First-principles data

Crystal & Space group & Functional & Result & observed \\
\hline
platinum silicide Pt₂Si₃ & P6₃/mmc, no. 194 & GGA-PBEsol & a 3.903 Å; c 11.97 Å & Pt2Si3 (P63/mmc): a = 3.841, c = 11.924 Å (film, X-ray diffraction) \\
Sn₃Ge₂Si & P3m1, no. 156 & GGA-PBEsol & a 4.274 Å; c 10.64 Å & - \\
HfZrGeSi₃ & C2, no. 5 & GGA-PBEsol & a 5.072 Å; unit cell dimension b 8.646 Å; c 5.146 Å; density ρ 7.215 g/cc; average nearest-neighbor distance ⟨dNN⟩ 2.653 Å; average distance between Hf and its 10 nearest neighbours 2.822 Å & - \\
cubic BaSnO₃ & Pm-3m, no. 221 & GGA-PBE & a 4.189 Å & a = 4.116 Å (cubic perovskite) \\